Simulation summary

Q: What does Stillinger-Weber (force field) give for Zn5Se4Te in No. 119?
A: The mean atomic volume is 24.0 Å³/atom.

Task: estimate the LDA result for Sc2AlIn2GaN6 in C2.
Answer: mean atomic volume 10.7 Å³/atom

Q: What does optB88-vdW give for Cd2TeSe in No. 115?
A: The mean atomic volume is 33.2 Å³/atom.

Task: estimate the PBEsol result for Au2AgPd5In2 in Pm.
Answer: mean atomic volume 16.5 Å³/atom

Q: What does PBE give for Al3AsP2O12 in No. 5?
A: The mean atomic volume is 14.0 Å³/atom.

Task: estimate the SevenNet-l3i5 (machine-learned potential) result for Sr3Ca3Nb2O8 in No. 69.
Answer: mean atomic volume 14.5 Å³/atom

Task: estimate the PBEsol result for marcasite-type nickel diarsenide.
Answer: mean atomic volume 16.0 Å³/atom
Experiment gives NiAs2 (Pnnm) a volume of 16.29 Å³/atom (diffraction).

Task: estimate the PBE result for scheelite-type silver perrhenate.
Answer: mean atomic volume 15.1 Å³/atom
Measurements on AgReO4 (I41/a) find a volume of 14.18 Å³/atom (297 K, diffraction).

Task: estimate the SevenNet-l3i5+D3(BJ) (machine-learned potential) result for GaAlO3 in No. 155.
Answer: mean atomic volume 9.2 Å³/atom

Task: estimate the PET-MAD-S 1.6+D3(BJ) (machine-learned potential) result for B20 ruthenium monosilicide.
Answer: mean atomic volume 12.9 Å³/atom

Task: estimate the r2SCAN result for Ca3La3CdPb in No. 166.
Answer: mean atomic volume 33.0 Å³/atom

Task: estimate the PBE result for zinc-blende SiGe in F-43m.
Answer: mean atomic volume 22.1 Å³/atom